Simulation summary

crystal  symmetry  system  method  calculated E_gap [eV]  lab value
In4AsPSb2  Pm  -  MS2  0.0  -
rock-salt lithium chloride  -  -  HSE06@PBE  7.8  band gap = 9.5 eV (NaCl structure, approximate value)
β-GaAlO3(1 0 0) slab  -  slab thickness = 11.8 Å  DFT (LDA)  3.1  GaAlO3 (alloy, R-3c): band gap = 6.45 eV (film, XPS energy-loss onset)
scandium cadmium indium carbide ScCdInC2  P-4m2, #115  -  DFT (LDA)  0.4  -